Calculated properties

At the PET-OMAD-S (machine-learned potential) level, D023 ZrAl3 shows a formation energy of -0.49 eV/atom. As measured, ZrAl3 (I4/mmm) has a formation enthalpy of -206.4 kJ/mol (D023 tetragonal (tI16), 298 K, solution calorimetry in liquid Al). At the SCAN level, CaF2 (P4/mmm) (remark: doubtful: it includes the strain energy of another functional's geometry) shows a formation energy of -3.99 eV/atom. As measured, CaF2 (Fm-3m) has a formation enthalpy of -290.2 kcal/mol, or -4.195 eV/atom (298 K). According to r²SCAN, AlPb2TaO6 (Pmm2) has a formation energy of -2.46 eV/atom. At the GGA-PBE level, Ba2HgGeO5 (Pmm2) shows a formation energy of -1.67 eV/atom. At the GGA-PBEsol level, CuIn (Imma) shows a formation energy of 0.08 eV/atom. At the r²SCAN level, Mo2N (I41/amd) (remark: doubtful: it includes the strain energy of another functional's geometry) shows a formation energy of -0.33 eV/atom. Experimentally, Mo2N (I41/amd) has a formation enthalpy of -81.9 kJ/mol (at 298 K, by combustion calorimetry). According to r²SCAN, LaHg5 (P6/mmm) (remark: doubtful: it includes the strain energy of another functional's geometry) has a formation energy of -0.18 eV/atom. According to r²SCAN, In4GaPAs4 (I4mm) (remark: doubtful: it includes the strain energy of another functional's geometry) has a formation energy of -0.10 eV/atom. According to MACE-MPA-0 (machine-learned potential), PbCdS2 (P-6m2) (remark: doubtful: it includes the strain energy of another functional's geometry) has a formation energy of -0.35 eV/atom. According to GGA-PBE, NbTaC2 (P4/mmm) has a formation energy of -0.64 eV/atom. At the vdW-DF2 level, SnZnSSe (P3m1) shows a formation energy of -0.64 eV/atom. According to SevenNet-0 (machine-learned potential), CdZn3O4 (Imm2) has a formation energy of -1.26 eV/atom. At the GGA-PBE level, CoNi2Sn6 (I4/mmm) shows a formation energy of -0.14 eV/atom. According to GGA-PBE, Ca2BiTaO6 (P4/mmm) has a formation energy of -2.13 eV/atom. At the GGA-PBE level, Sn2HfSiO8 (Cmm2) (remark: doubtful: it includes the strain energy of another functional's geometry) shows a formation energy of -2.27 eV/atom. According to PET-OMat-S (machine-learned potential), NiAgCu (P3m1) has a formation energy of 0.17 eV/atom. At the GGA-PBEsol level, a sheet of SnO2 shows a formation energy of -1.58 eV/atom. According to PET-OMAD-S (machine-learned potential), Ge7Sn (Pmn2_1) has a formation energy of 0.03 eV/atom. At the GGA-PBE level, Ga2BC2 (I4/mmm) shows a formation energy of 0.68 eV/atom. At the GGA-PBEsol level, Cd4Mg2S3Se3 (P3m1) shows a formation energy of -0.83 eV/atom. At the GGA-PBE level, TiSiCSn (R3m) (remark: doubtful: it includes the strain energy of another functional's geometry) shows a formation energy of 0.35 eV/atom. At the GGA-PBE level, Sr3Cd (Fm-3m) shows a formation energy of -0.02 eV/atom. At the SevenNet-0 (machine-learned potential) level, SnSiO4 (P6_3mc) shows a formation energy of -2.04 eV/atom. At the MACE-MPA-0 (machine-learned potential) level, Mg2AsCl (R3m) (remark: doubtful: it relaxed to a cell whose proportions differ from the given one's by over 8%) shows a formation energy of -0.88 eV/atom.